DFT results

triclinic Mn2SbO5 [P-1, triclinic]
functional: DFT-r2SCAN
computed k-mesh bandgap (can be wider than the actual bandgap, values under 0.1 eV given as 0): 0.13 eV

trigonal Mg3Zn2CdTe6 [P31m, trigonal]
functional: DFT-PBEsol
remark: doubtful
ε_s: 9.7

cubic KCaZrTaO6 [F-43m, cubic], under 6 GPa
functional: SevenNet-l3i5 (machine-learned potential)
atomic volume: 13.3 Å³ per atom

tetragonal Sr2AlNbO6 [P4/mmm, tetragonal]
functional: r2SCAN+rVV10
computed energy gap: 0.83 eV

Li2Bi [Fd-3m]
functional: PET-OMat-S (machine-learned potential)
atomic volume: 21.3 Å³ per atom

Nb3W3Al2 [Pmm2]
functional: WC
D(E) averaged from about 0.2 eV below to about 0.2 eV above E_F: 0.891 states/eV per atom

trigonal PtPb2 [P31m, trigonal]
functional: DFT-PBEsol
atomic volume: 25.0 Å³ per atom

AuAlF4 [Cmmm]
functional: DFT-r2SCAN
electron effective mass m*: 0.81 m₀

monoclinic TaMoRe2 [P2/m, monoclinic]
functional: DFT-PBE
atomic volume: 15.9 Å³ per atom

monoclinic Pt3Pd2Ni3Si4 [Pm, monoclinic], uniaxial strain ∥ [001]: +1.5%
functional: DFT-PBEsol
D(E) averaged from about 0.4 eV below to about 0.4 eV above E_F: 0.215 states/eV per atom

tetragonal AuNi2 [I4/mmm, tetragonal]
functional: DFT-PBEsol
formation energy per atom: 0.10 eV per atom

tetragonal CuScO2 [P4/mmm, tetragonal]
functional: RPBE+U
atomic volume: 11.0 Å³ per atom
lab value: CuScO2 (P63/mmc): volume = 12.77 Å³/atom (50 K, diffraction)

trigonal CuGaO2 [P3m1, trigonal]
functional: DFT-PBE
D(E) averaged from about 0.2 eV below to about 0.2 eV above E_F: 0.426 states/eV per atom
mean Fermi speed: 1.289 10⁵ m/s
maximum local spin moment: 0.000 Bohr magnetons

monoclinic BaSrHfTiO6 [Cm, monoclinic]
functional: PBE0
computed minimum direct energy gap: 4.750 eV

orthorhombic LaSc2F9 [Cmmm, orthorhombic]
functional: DFT-PBE
computed minimum direct energy gap: 5.858 eV

rhombohedral NaSbTe2 [R-3m, rhombohedral], uniaxial strain ∥ [0001]: +3.6%
functional: HSE06@PBE
computed energy gap: 1.18 eV
lab value: unstrained NaSbTe2 (alloy, Fm-3m): band gap = 0.47 eV

In6GaAs7 [R3m], +1% biaxial strain in the (0001) plane, other dimensions held
functional: DFT-PBE
mean distance to the closest neighbouring atom: 2.655 Å
shortest bond length from In to its first coordination sphere: 2.683 Å
maximum first-shell bond length around indium: 2.695 Å

tetragonal ordered Mg0.2Cd0.8Ag [P4/mmm, tetragonal], (110) in-plane biaxial strain of -1%
functional: DFT-PBEsol
D(E) averaged from about 0.2 eV below to about 0.2 eV above E_F: 0.246 states/eV per atom
elastic strain energy: 2.215 meV per atom
half-trace of the in-plane stress tensor (compression negative): -1.865 GPa

trigonal CdZn2Se3 [P3m1, trigonal], ordering with P3m1 symmetry, 17% of pairs unlike
functional: HSE06@PBE
computed minimum direct energy gap: 1.605 eV

L12 AuCu3, +1.5% shear deformation between [110] and [001]
functional: DFT-PBE
computed energy gap: 0.00 eV
lab value: unstrained AuCu3 (Pm-3m): band gap = 0 eV (a metal, no gap)

rhombohedral ordered Ga0.8Al0.2P [R3m, rhombohedral], (0001) in-plane biaxial strain of -2.25%
functional: GFN1-xTB (tight binding)
elastic strain energy: 11.36 meV per atom
half-trace of the in-plane stress tensor (compression negative): -3.779 GPa

cubic BaZrO3, uniaxial strain ∥ [110]: -2.4%
functional: vdW-DF-cx
atomic volume: 14.6 Å³ per atom
lab value: unstrained BaZrO3 (Pm-3m): volume = 14.73 Å³/atom (diffraction)

chalcopyrite ZnSiAs2, (100) in-plane biaxial strain of -2%
functional: DFT-PBEsol
remark: doubtful
mean electronic dielectric constant ε_∞: 12.86
orientationally averaged refractive index in the long-wavelength limit: 3.586
lab value: unstrained ZnSiAs2 (I-42d): electronic permittivity = 10.308 (in the basal plane); unstrained ZnSiAs2 (chalcopyrite, I-42d): refractive index = 3.19 (at 10600 nm)

hexagonal InGa2P3 [P6_3mc, hexagonal]
functional: DFT-PBEsol
G_VRH: 42.84 GPa
Young's modulus E in the Hill approximation: 108.3 GPa
elastic stiffness coefficient c11: 136.2 GPa
elastic stiffness coefficient c12: 49.54 GPa
elastic stiffness coefficient c13: 36.97 GPa

L10 NiFe, +1% equibiaxial strain in (001), other strain components zero
functional: EAM (force field)
remark: without LO-TO splitting
highest-frequency Γ mode without LO–TO splitting: 285 cm-1

tetragonal BaPbSn2O6 [P4/mmm, tetragonal]
functional: DFT-PBEsol
atomic volume: 13.8 Å³ per atom

Cu3In3N2Bi2 [P4mm]
functional: DFT-PBE
atomic volume: 20.1 Å³ per atom

monoclinic ordered Ge0.5Si2.5N4 [Pm, monoclinic], (001) in-plane biaxial strain of +2%
functional: DFT-PBEsol
elastic strain energy: 11.46 meV per atom
half-trace of the in-plane stress tensor (compression negative): 8.395 GPa

monoclinic RuFeSe4 [P2/m, monoclinic]
functional: DFT (LDA)
atomic volume: 16.6 Å³ per atom

tetragonal Sr2ZrNbO6 [P4/mmm, tetragonal]
functional: LAK
remark: doubtful: it includes the strain energy of another functional's geometry
formation energy per atom: -3.31 eV per atom

GeSb2SeTe3 [R3m], +1.6% biaxial strain in the (0001) plane
functional: rev-vdW-DF2
elastic strain energy: 3.316 meV per atom
half-trace of the in-plane stress tensor (compression negative): 1.069 GPa

SnSi3O8 [R3m]
functional: DFT-PBE
hole effective mass (harmonic mean over directions): 2.165 m₀